Calculations on SbGa3N4 (Cm) with GGA-PBEsol yield a volume of 15.3 Å³ per atom.
With HSE06 hybrid DFT, we obtain for α-Zn2V2O7 (C2/c) a theoretical smallest direct gap of 4.100 eV.
Calculations on SrAu3Pb (P4/nmm) with r2SCAN meta-GGA yield a volume of 25.1 Å³ per atom.
With N12, we obtain for La2C2N4ClF (Pm) a volume of 15.0 Å³ per atom.
With PET-OMat-S+D3(BJ) (machine-learned potential), we obtain for Na2SiSe3 (Cmc2_1) (under biaxial strain of -1% in the (001) plane) a volume of 26.6 Å³ per atom.
Calculations on Sb4SeTe5 (Imm2) with r2SCAN-L yield a volume of 31.5 Å³ per atom.
With GGA-PBEsol, we obtain for NbRu4Al3 (I4/mmm) a bulk modulus of 232 GPa.
Calculations on ZrPtS4 (P2/m) (under biaxial strain of +2% in the (100) plane) with MACE-MPA-0+D3(BJ) (machine-learned potential) yield an energy relative to the unstrained cell of 6.404 meV/atom and a mean in-plane stress, positive in tension of 2.465 GPa.
With MVS, we obtain for Mn4GaAl3 (Pmmm) (FM) a net moment of 1.55 μB per atom.
Experiment gives C2N2Se2 (P212121) a volume of 21.17 Å³/atom (125 K, diffraction). With rev-vdW-DF2, we obtain for C2N2Se2 (P2_12_12_1) a volume of 20.3 Å³ per atom.
Experiment gives NaScAs2O7 (C2) a = 6.959, b = 8.712, c = 4.817 Å (single crystal, 293 K, single-crystal X-ray diffraction, on the paper's own axes). Calculations on NaScAs2O7 (C2) with HSE06 hybrid DFT yield a lattice constant a of 6.977 Å, a lattice constant b of 8.789 Å, a lattice constant c of 4.848 Å, a density of 3.768 g/cm³, a mean distance to the nearest neighbour of 1.770 Å and a β of the conventional cell of 102.1 °.
Calculations on SrAgAs (P-6m2) with DFT-LDA yield an energy of formation of -0.79 eV per atom.